Simulation summary

O4 W1 Zn1 [F-43m, No. 216] / GGA-PBEsol / Poisson's ratio (Hill average) 0.424 / longitudinal speed of sound in a polycrystal 4.937 km/s / transverse speed of sound in a polycrystal 1.798 km/s / elastic Debye temperature 205.5 K
alpha-Ge / DFT-LDA / Poisson's ratio (Hill average) 0.198 / Vickers hardness (empirical estimate) 8.312 GPa / longitudinal speed of sound in a polycrystal 5.144 km/s / transverse speed of sound in a polycrystal 3.158 km/s / elastic Debye temperature 371.2 K; vs expt.: Poisson's ratio = 0.278 (close to -s12/s11, cube-axis value), Knoop hardness = 750 kgf/mm² (25 g load, orientation-dependent), longitudinal speed of sound = 5400 m/s (low frequency), transverse speed of sound = 3.18 km/s (298 K, quasi-isotropic), Debye temperature = 374 K
rock-salt CdS [Fm-3m] / GGA-PBE / Poisson's ratio (Hill average) 0.296 / longitudinal speed of sound in a polycrystal 4.507 km/s / transverse speed of sound in a polycrystal 2.425 km/s / elastic Debye temperature 293.4 K; vs expt.: CdS (P63mc): transverse speed of sound = 1.8 km/s (300 K), Debye temperature = 216 K (calorimetric, low-temperature limit, T = 0; Mn impurity present); CdS (hexagonal, P63mc): Poisson's ratio = 0.38 (293 K, polycrystal average from single-crystal data); CdS (hexagonal, point group 6mm, P63mc): longitudinal speed of sound = 4500 m/s (single crystal, extensional mode)
zinc-blende AlP [F-43m] / AM05 / Poisson's ratio (Hill average) 0.270 / Vickers hardness (empirical estimate) 6.951 GPa / longitudinal speed of sound in a polycrystal 7.908 km/s / transverse speed of sound in a polycrystal 4.440 km/s / elastic Debye temperature 536.5 K; vs expt.: Vickers hardness = 9.4 GPa (zincblende), Debye temperature = 687 K (300 K)
Ag [Fm-3m] / GGA-PBE / Poisson's ratio (Hill average) 0.363 / longitudinal speed of sound in a polycrystal 3.602 km/s / transverse speed of sound in a polycrystal 1.669 km/s / elastic Debye temperature 214.2 K; vs expt.: Poisson's ratio = 0.354 (from Voigt-averaged single-crystal constants), longitudinal speed of sound = 3.6 km/s (approximate), transverse speed of sound = 1690 m/s (fcc), Debye temperature = 215 K (representative value)
GeHfO3 [Pm-3m] / GGA-PBEsol / Poisson's ratio (Hill average) 0.313 / longitudinal speed of sound in a polycrystal 6.238 km/s / transverse speed of sound in a polycrystal 3.256 km/s / elastic Debye temperature 455.5 K
full-Heusler NbFe2Al [Fm-3m] / r2SCAN meta-GGA / Poisson's ratio (Hill average) 0.240 / longitudinal speed of sound in a polycrystal 7.450 km/s / transverse speed of sound in a polycrystal 4.356 km/s / elastic Debye temperature 617.0 K
rock-salt ScN [Fm-3m] / GGA-PBEsol / Poisson's ratio (Hill average) 0.191 / longitudinal speed of sound in a polycrystal 9.979 km/s / transverse speed of sound in a polycrystal 6.165 km/s / elastic Debye temperature 905.3 K; vs expt.: Debye temperature = 721 K
cubic SrTiO3 [Pm-3m, No. 221] / GGA-PBEsol / Poisson's ratio (Hill average) 0.235 / longitudinal speed of sound in a polycrystal 8.325 km/s / transverse speed of sound in a polycrystal 4.898 km/s / elastic Debye temperature 709.0 K; vs expt.: Poisson's ratio = 0.24, longitudinal speed of sound = 8.03 km/s (perovskite structure, polycrystal), transverse speed of sound = 4.778 km/s (perovskite, 298 K, Hill average of single-crystal elastic constants, ultrasonic pulse), Debye temperature = 515 K (from heat capacity below 9 K, on a single crystal)
sc As / r2SCAN meta-GGA / Poisson's ratio (Hill average) 0.282 / longitudinal speed of sound in a polycrystal 4.942 km/s / transverse speed of sound in a polycrystal 2.724 km/s / elastic Debye temperature 334.0 K; vs expt.: As (rhombohedral, R-3m): Debye temperature = 282 K
Ag1 Al1 Cl6 K2 [Fm-3m, No. 225] / r2SCAN meta-GGA / Poisson's ratio (Hill average) 0.338 / longitudinal speed of sound in a polycrystal 4.228 km/s / transverse speed of sound in a polycrystal 2.091 km/s / elastic Debye temperature 238.5 K
Zr3TaC4 [Pm-3m] / r2SCAN meta-GGA / Poisson's ratio (Hill average) 0.201 / longitudinal speed of sound in a polycrystal 7.845 km/s / transverse speed of sound in a polycrystal 4.800 km/s / elastic Debye temperature 679.8 K
Cd3 Te4 Zn1 [P-43m, No. 215] / DFT-LDA / Poisson's ratio (Hill average) 0.357 / longitudinal speed of sound in a polycrystal 3.433 km/s / transverse speed of sound in a polycrystal 1.620 km/s / elastic Debye temperature 171.4 K
Ba2 O6 Ta1 Ti1 [Fm-3m, No. 225] / GGA-PBEsol / Poisson's ratio (Hill average) 0.252 / longitudinal speed of sound in a polycrystal 6.532 km/s / transverse speed of sound in a polycrystal 3.761 km/s / elastic Debye temperature 526.5 K
cubic perovskite LiBaF3 / GGA-PBEsol / Poisson's ratio (Hill average) 0.250 / longitudinal speed of sound in a polycrystal 5.151 km/s / transverse speed of sound in a polycrystal 2.973 km/s / elastic Debye temperature 424.9 K; vs expt.: Poisson's ratio = 0.244 (cubic, 293 K, Hill average of single-crystal elastic constants, ultrasonic pulse), longitudinal speed of sound = 5.082 km/s (single crystal, 293 K, Hill average of single-crystal constants, ultrasonic pulse), transverse speed of sound = 2.956 km/s (single crystal, 293 K, Hill average of single-crystal constants, ultrasonic pulse), Debye temperature = 417.9 K (single crystal, 293 K, from elastic constants, from Hill average velocities, ultrasonic pulse)
PbSnO3 [Pm-3m], on the lattice of PbTiO3 / GGA-PBE / Poisson's ratio (Hill average) 0.292 / longitudinal speed of sound in a polycrystal 6.232 km/s / transverse speed of sound in a polycrystal 3.380 km/s / elastic Debye temperature 483.7 K
Br3 Cs1 Sr1 [Pm-3m, No. 221], using the CsCaBr3 cell parameters / GGA-PBE / Poisson's ratio (Hill average) 0.336
O4 Si1 Sn1 [F-43m, No. 216] / GGA-PBEsol / Poisson's ratio (Hill average) 0.403 / longitudinal speed of sound in a polycrystal 7.323 km/s / transverse speed of sound in a polycrystal 2.953 km/s / elastic Debye temperature 353.2 K
Co2 Th1 [Fd-3m, No. 227] / GGA-PBEsol / Poisson's ratio (Hill average) 0.379 / longitudinal speed of sound in a polycrystal 4.135 km/s / transverse speed of sound in a polycrystal 1.823 km/s / elastic Debye temperature 248.5 K
cubic perovskite PbZrO3 / GGA-PBE / Poisson's ratio (Hill average) 0.282 / longitudinal speed of sound in a polycrystal 5.811 km/s / transverse speed of sound in a polycrystal 3.200 km/s / elastic Debye temperature 432.1 K
cubic BaSnO3 [Pm-3m] / GGA-PBE / Poisson's ratio (Hill average) 0.205 / longitudinal speed of sound in a polycrystal 5.912 km/s / transverse speed of sound in a polycrystal 3.600 km/s / elastic Debye temperature 479.5 K; vs expt.: Poisson's ratio = 0.22 (cubic, ceramic, 298 K, about 95% dense, derived from measured E and G), longitudinal speed of sound = 6.373 km/s (polycrystal, 95% dense, ultrasonic pulse-echo), transverse speed of sound = 3814 m/s (ceramic, 95% dense, ultrasonic pulse-echo), Debye temperature = 522 K (cubic, ceramic, from elastic constants)
Li2 Se1 [Fm-3m, No. 225] / PW91 / Poisson's ratio (Hill average) 0.172 / longitudinal speed of sound in a polycrystal 4.657 km/s / transverse speed of sound in a polycrystal 2.931 km/s / elastic Debye temperature 363.5 K
C3 Ge1 Pb4 [P-43m, No. 215] / r2SCAN meta-GGA / Poisson's ratio (Hill average) 0.280 / longitudinal speed of sound in a polycrystal 3.670 km/s / transverse speed of sound in a polycrystal 2.030 km/s / elastic Debye temperature 241.2 K
B6 Y1 [Pm-3m, No. 221] / GGA-PBEsol / Poisson's ratio (Hill average) 0.304 / longitudinal speed of sound in a polycrystal 8.687 km/s / transverse speed of sound in a polycrystal 4.607 km/s / elastic Debye temperature 719.5 K; vs expt.: Debye temperature = 706 K (CaB6-type cubic, single crystal, calorimetric, low-temperature specific heat)
GeSiO3 [Pm-3m] / GGA-PBEsol / Poisson's ratio (Hill average) 0.254 / longitudinal speed of sound in a polycrystal 8.933 km/s / transverse speed of sound in a polycrystal 5.129 km/s / elastic Debye temperature 809.5 K
antiperovskite La3PbC / SCAN / Poisson's ratio (Hill average) 0.223 / longitudinal speed of sound in a polycrystal 4.063 km/s / transverse speed of sound in a polycrystal 2.426 km/s / elastic Debye temperature 261.5 K
C15 CaAl2 [Fd-3m] / GGA-PBE / Poisson's ratio (Hill average) 0.202 / longitudinal speed of sound in a polycrystal 6.796 km/s / transverse speed of sound in a polycrystal 4.154 km/s / elastic Debye temperature 490.9 K
CsCl-type CsBr / r2SCAN meta-GGA / Poisson's ratio (Hill average) 0.247 / longitudinal speed of sound in a polycrystal 2.540 km/s / transverse speed of sound in a polycrystal 1.472 km/s / elastic Debye temperature 141.7 K; vs expt.: Poisson's ratio = 0.259 (polycrystal, 300 K, Hill average computed from single-crystal elastic constants), longitudinal speed of sound = 2.491 km/s (CsCl type, single crystal, 286 K, Hill average of single-crystal constants, ultrasonic pulse), transverse speed of sound = 1.408 km/s (CsCl type, single crystal, 298 K, Hill average of single-crystal constants, ultrasonic pulse), Debye temperature = 136.5 K (CsCl structure, 300 K, from elastic constants, Hill average of single-crystal constants)
Li3 S4 Sb1 [P-43m, No. 215] / PBEsol+D3(BJ) / Poisson's ratio (Hill average) 0.262 / longitudinal speed of sound in a polycrystal 2.985 km/s / transverse speed of sound in a polycrystal 1.696 km/s / elastic Debye temperature 190.2 K
fcc Sc / AM05 / Poisson's ratio (Hill average) 0.307 / longitudinal speed of sound in a polycrystal 5.295 km/s / transverse speed of sound in a polycrystal 2.792 km/s / elastic Debye temperature 323.2 K; vs expt.: Sc (P63/mmc): longitudinal speed of sound = 5.57 km/s, transverse speed of sound = 3.07 km/s (polycrystal, transducer transit time); Sc (phase not stated): Debye temperature = 360 K (low temperature limit); Sc (α, P63/mmc): Poisson's ratio = 0.279
rock-salt PbTe [Fm-3m] / vdW-DF-cx / Poisson's ratio (Hill average) 0.245 / longitudinal speed of sound in a polycrystal 3.180 km/s / transverse speed of sound in a polycrystal 1.849 km/s / elastic Debye temperature 187.8 K; vs expt.: Poisson's ratio = 0.256 (isotropic average of measured elastic constants), longitudinal speed of sound = 2900 m/s (NaCl type), transverse speed of sound = 1600 m/s (NaCl type), Debye temperature = 125 K (cubic, single crystal)
antiperovskite Sc3AlN, using the Sc3InN cell parameters / GGA-PBE / Poisson's ratio (Hill average) 0.174 / longitudinal speed of sound in a polycrystal 7.799 km/s / transverse speed of sound in a polycrystal 4.899 km/s / elastic Debye temperature 613.7 K